DFT results

r2SCAN predicts that Rb2MnPdF6 in No. 225 has a density ρ of 4.82 g/cm3 and an E_coh of 4.01 eV/atom.
PBE predicts that Ge3O3(BO3)2 in No. 187 has a V/N of 27 Å3/atom.
HSEsol predicts that ordered Ba0.5Sr0.5O in No. 141 has a calculated VBM–CBM gap of 3.6 eV.
r²SCAN+rVV10 predicts that ilmenite sodium antimonate has a V/N of 13 Å3/atom. When it is measured, the volume is 12.92 Å³/atom (diffraction).
r²SCAN+rVV10 gives Th2O3Se in No. 129 a net magnetization of 0.0 μB per atom.
HSE06 predicts that TlInF4 in No. 63 has a net magnetization of 0.0 μB per atom.
r2SCAN gives RbRuOF4 in P4/mmm a density ρ of 3.78 g/cm3, a decomposition energy ΔEd (compound minus competing phases) of -23 meV/atom and an E_coh of 4.13 eV/atom.
r²SCAN+rVV10 gives K4TiMn2As4 in No. 112 a net magnetization of 0.0 μB per atom.
a Pourbaix diagram (r²SCAN, with tabulated energies of ions and oxides) gives LaCuS2 in No. 14 (pH: 7) a thermodynamic driving force for aqueous decomposition at pH 7 and a potential of 1.23 V of 4.34 eV/atom, a mole fraction of constituent elements other than O and H leached or evolved as gas at 1.23 V, pH 7 of 75 % and a Pilling–Bedworth ratio for the O-containing solids formed at pH 7 and 1.23 V of 0.3.
r²SCAN+rVV10 gives Sr2Mn2SbAs3 in No. 44 a largest local moment of 3.92 μB and an energy of the lowest non-ferromagnetic order relative to the ferromagnetic state of -450.1 meV per magnetic atom.
r²SCAN+rVV10 predicts that BiTeF in P63mc has a calculated VBM–CBM gap of 1.3 eV.
r²SCAN+rVV10 gives CsRbNb2Cl6 in No. 225 a density ρ of 3.86 g/cm3, a decomposition energy ΔEd (compound minus competing phases) of 185 meV/atom and an E_coh of 3.99 eV/atom.
PBE gives Pt3Sn in I4/mmm a compression modulus of 191 GPa.
PBE gives Lu2MnGa6 in No. 225 a V/N of 18 Å3/atom.
r²SCAN+U predicts that LiCr2VO7 in No. 1 has a largest local moment of 2.33 μB, a magnetic polarization J of 0.37 T and an energy of the lowest non-ferromagnetic order relative to the ferromagnetic state of 1.1 meV per magnetic atom.
r²SCAN+U+rVV10 predicts that WI2Cl2 in No. 12 has a calculated direct band gap of 0.81 eV.